crystal, symmetry, case, method, remark, result, measured
LaIrGe₃, I4mm, "(100)-oriented surface, 6.7 Å film", rev-vdW-DF2, -, calculated Eg 0.0 eV, "bulk LaIrGe3 (I4mm): band gap 0 eV (a metal, no gap)"
ordered CdS₀.₂Te₀.₈, R3m, "(112̄0)-oriented surface, 4.6 Å film", PBE, -, surface energy per unit area 0.1 J/m², -
ordered Ba₀.₅Ca₀.₅F₂, R3̄m, "(112̄0)-oriented surface, 4.1 Å film", PBEsol, -, electron affinity 1.0 eV, -
PtTe, R3̄m, under -1% of biaxial strain in the (0001) plane, PBEsol, -, density of electronic states g(E) within roughly 0.4 eV on either side of the Fermi level 0.476 states/eV per atom, -
ordered Ge₀.₂₅Si₀.₇₅, C2/m, -, PBEsol, -, average volume per atom 21 Å^3/atom, -
Nb2AsP, Imm2, -, PBEsol, doubtful: it includes the strain energy of another functional's geometry, E_form -0.9 eV per atom, -
ordered Cd₀.₅Zn₀.₅S, P3m1, -, PBE+D3(BJ), doubtful: it includes the strain energy of another functional's geometry, E_form -0.7 eV per atom, -
Bi₂Sb₂S₃Te₃, Cm, -, HSE06@PBE, -, calculated Eg 0.5 eV, -
PtNiCuAl₃, P4mm, "(110)-oriented surface, 8.4 Å film", LDA, -, density of electronic states g(E) within roughly 0.2 eV on either side of the Fermi level 0.338 states/eV per atom, -
NiGa2S4, P-3m1, -, rev-vdW-DF2, doubtful: the smearing may have much effect on the result, net magnetic moment μ 0.3 μB/atom, -
In₃P₂As, Imm2, -, MS2, -, harmonic average of the effective mass of holes over crystal directions 0.093 m_e, -
β-Ge3N4, P63/m, "(0001) surface, 6.2 Å film", HSE06@PBE, -, calculated Eg 2.3 eV, -